DFT results

Formula & Symmetry & Theory & V/N [Å³/atom] & expt. \\
\hline
Ni2Sc5 & Ibam, #72 & DFT (r2SCAN) & 19.3 & - \\
IO8P2Tl & C2/m, #12 & DFT (r2SCAN) & 15.6 & - \\
B3Co10Ti & Fm-3m, #225 & DFT (r2SCAN) & 9.9 & - \\
AgTe4Y5 & I4/m, #87 & r2SCAN+rVV10 & 28.5 & - \\
Ni2O8Se3 & C2/c, #15 & r2SCAN+U & 14.0 & - \\
MoNiSi & P2_1/m, #11 & DFT (r2SCAN) & 12.6 & - \\
C3H12GaP & P2_1/m, #11 & r2SCAN+rVV10 & 9.8 & volume = 10.32 Å³/atom (150 K, diffraction) \\
CsPaV2O8 & P-3m1 & DFT (r2SCAN) & 20.5 & - \\
EuMgO6SrW & F-43m, #216 & DFT (r2SCAN) & 12.3 & - \\
Rb3ScSe6U2 & C2/m, #12 & r2SCAN+rVV10 & 30.4 & - \\
Au4CaMgY2 & R-3m, #166 & DFT (r2SCAN) & 21.7 & - \\
KLaS2 & P6_3/mmc, #194 & r2SCAN+rVV10 & 28.8 & KLaS2 (R-3m): volume = 28.79 Å³/atom (300 K, diffraction) \\
FLa3Mo4O16 & P-1, #2 & DFT (r2SCAN) & 15.5 & - \\
O9Os3Rb & P6/mmm, #191 & DFT (r2SCAN) & 13.2 & - \\
LaMn4O(BO3)3 & Cm & r2SCAN+U & 11.4 & - \\
Ca4CuZn3 & Pmm2, #25 & DFT (r2SCAN) & 25.6 & - \\
Be2F8TlW & R-3, #148 & r2SCAN+U & 14.1 & - \\
Cr3Mn3P2 & C2, #5 & DFT (r2SCAN) & 13.3 & - \\
Ti4MoCu3 & P4/mmm & DFT (r2SCAN) & 14.8 & - \\
Fe4NbY & F-43m, #216 & DFT (r2SCAN) & 15.2 & - \\
Eu3NbO7 & P-1, #2 & DFT (r2SCAN) & 13.8 & - \\
ErGe2Ni & Immm, #71 & DFT (r2SCAN) & 17.1 & volume = 17.06 Å³/atom (293 K, diffraction) \\
Au2SrZn & Pnma, #62 & DFT (r2SCAN) & 21.8 & - \\
AlCsFeH6 & P312, #149 & DFT (r2SCAN) & 11.7 & - \\
Ba12In3O4 & Im-3, #204 & r2SCAN+rVV10 & 34.7 & - \\
As3In3La10 & P-62m, #189 & DFT (r2SCAN) & 31.8 & - \\
AuGaSr3 & C2/m, #12 & DFT (r2SCAN) & 35.9 & - \\
C3Mo2Si3Y4 & C2/c, #15 & DFT (r2SCAN) & 16.8 & - \\
ClIn4KS5 & P2_1/m, #11 & DFT (r2SCAN) & 24.4 & - \\
CoSrZn11 & C2/m, #12 & DFT (r2SCAN) & 15.5 & - \\
C15b Cu5Zr & - & DFT (r2SCAN) & 13.2 & - \\
Pd3RhTi4 & P4/mmm, #123 & DFT (r2SCAN) & 15.3 & - \\